DFT results

Task: estimate the r2SCAN result for a neutral Ta vacancy in Li2TaNbO6 in R3 (40-atom cell, from the pure elements) (remark: doubtful: it includes the strain energy of another functional's geometry).
Answer: defect formation energy 17.53 eV

Q: What does PBE give for the neutral As vacancy (V_As) (next to 3 Ga and 1 In) in ordered In0.5Ga0.5As0.5Sb0.5 in Pm, no. 6 (32-atom cell, from the pure elements) (remark: doubtful)?
A: The defect formation energy is 2.05 eV.

Task: estimate the PBEsol result for ordered Sc0.5Al0.5BN2 in Pm, no. 6.
Answer: density 3.547 g/cm³, mean distance to the nearest neighbour 1.675 Å, lattice constant a 4.539 Å, lattice constant b 2.902 Å, lattice constant c 5.316 Å and β of the conventional cell 90.32 °

Task: estimate the LDA result for Li7Sn2 in Cmmm, no. 65.
Answer: density of states within about 0.4 eV of the Fermi level 0.161 states/eV per atom

Task: estimate the PBE result for the (311) fcc Au surface (8.6 Å film).
Answer: density of states within about 0.2 eV of the Fermi level 0.323 states/eV per atom

Q: What does HSE06 give for the neutral Mo vacancy (V_Mo) (site 4 of 4) in ordered MoS1.5Te0.25Se0.25 in Cm, no. 8 (24-atom cell)?
A: The computed widest gap near the Fermi level is 0.317 eV and the computed gap between filled and empty levels is 0.317 eV.

Q: What does PET-OMat-S (machine-learned potential) give for tetragonal Pt2Si?
A: The energy of formation is -0.72 eV per atom.
Measurements on it find a formation enthalpy of -213 kJ/mol (298 K).

Q: What does PBE give for Mo on the W site (Mo_W) in a sheet of WS2 (1 in 12)?
A: The ionization potential is 5.74 eV.

Q: What does PBE give for Sb on the Sn site (Sb_Sn) (next to 4 Ge) in Sn2SiGe3 in P3m1, no. 156 (1 in 8)?
A: The density of states within about 0.4 eV of the Fermi level is 0.157 states/eV per atom.

Task: estimate the r2SCAN result for a neutral O vacancy (site 1 of 2) in SiO2 in P6322 (36-atom cell, Si-rich).
Answer: defect formation energy 0.94 eV

Q: What does PBE give for the (110) K4PtNiH4 surface in P4/mmm, no. 123 (11.4 Å film)?
A: The ionization potential is 2.26 eV.

Task: estimate the PBEsol result for the neutral Li vacancy (V_Li) in LiIrAl2 in Fm-3m, no. 225 (32-atom cell, from the pure elements).
Answer: defect formation energy 0.70 eV

Task: estimate the MACE-MPA-0+D3(BJ) (machine-learned potential) result for the neutral O vacancy (V_O) (4-fold site) in ScAlO3 in C2/m, no. 12 (30-atom cell, from the pure elements).
Answer: defect formation energy 7.15 eV

Q: What does LDA give for the (010) CoNiRu surface in Imm2, no. 44 (7.1 Å film) (remark: doubtful: it includes the strain energy of another functional's geometry)?
A: The surface energy is 3.58 J/m².

Task: estimate the PBEsol result for the (11-20) Be2BiI surface in P3m1, no. 156 (6.2 Å film) (remark: doubtful: the cells may differ in a second way, such as a distortion that only some of them made, so their differences needn't come from the stated change).
Answer: electron affinity 3.97 eV

Task: estimate the PBEsol result for a neutral Ga vacancy in GaAl7 in Cmmm (32-atom cell).
Answer: mean outward shift of the defect site's first shell of neighbours -0.063 Å and largest shift of a host atom 0.141 Å

Q: What does revPBE+D3(BJ) give for a 2D sheet of β-GaS (1 layer)?
A: The mean electron mass is 0.52 electron masses.

Q: What does PBEsol give for CoNi3Si8 in Cmmm?
A: The lattice constant a is 7.577 Å, the lattice constant b is 10.70 Å and the lattice constant c is 3.787 Å.

Q: What does PBE give for the neutral La vacancy (V_La) in orthorhombic La2CuO4 (28-atom cell)?
A: The mean outward shift of the defect site's first shell of neighbours is 0.272 Å and the largest shift of a host atom is 0.610 Å.

Q: What does PET-OMat-S (machine-learned potential) give for a neutral Ta vacancy (site 1 of 2) in Ta3NbC4 in Cmmm (32-atom cell, from the pure elements)?
A: The defect formation energy is 3.73 eV.

Q: What does PBEsol give for a neutral native Si interstitial (Si_i) in HfSiS in P4/nmm, no. 129 (under -1% of biaxial strain in the (001) plane, 24-atom cell)?
A: The largest shift of a host atom is 0.325 Å.

Task: estimate the PBE result for the (0001) surface of Sn in P63/mmc (3.8 Å film, hydrogen-capped).
Answer: surface energy relative to the bulk and H2 molecules 0.340 J/m²

Q: What does PBEsol give for beta-FeB in Pnma, no. 62?
A: The lattice constant a is 5.351 Å, the lattice constant b is 2.941 Å, the lattice constant c is 3.969 Å, the density is 7.088 g/cm³, the mean distance to the nearest neighbour is 1.958 Å and the shortest distance between two atoms is 1.792 Å.
In the lab, it shows a = 5.493 Å (polycrystal, XRD, on the paper's own axes) and a density of 6.75 g/cm³.

Q: What does r2SCAN+rVV10 give for the neutral Pd vacancy (V_Pd) in PdTe2 in Pa-3, no. 205 (24-atom cell, Te-rich) (remark: doubtful: it includes the strain energy of another functional's geometry)?
A: The defect formation energy is 0.21 eV.